Calculated properties

| Crystal | Symmetry | Case | Functional | Remark | Cell volume per atom [A^3/atom] | measured |
|---|---|---|---|---|---|---|
| OsMnMoZr | I-4m2, #119 | - | PET-OMat-S (machine-learned potential) | - | 15.6 | - |
| rhombohedral BiFeO3 | R3c | +2.4% biaxial strain in the (0001) plane | PET-OMat-S (machine-learned potential) | - | 13.4 | unstrained BiFeO3 (R3c): volume 12.48 Å³/atom (diffraction) |
| 15R-zinc sulfide | - | - | PBE+D4 | - | 19.6 | volume 19.85 Å³/atom (15-layer polytype, diffraction) |
| Ni2MnFe2 | I4mm, #107 | - | PBEsol | doubtful | 10.6 | - |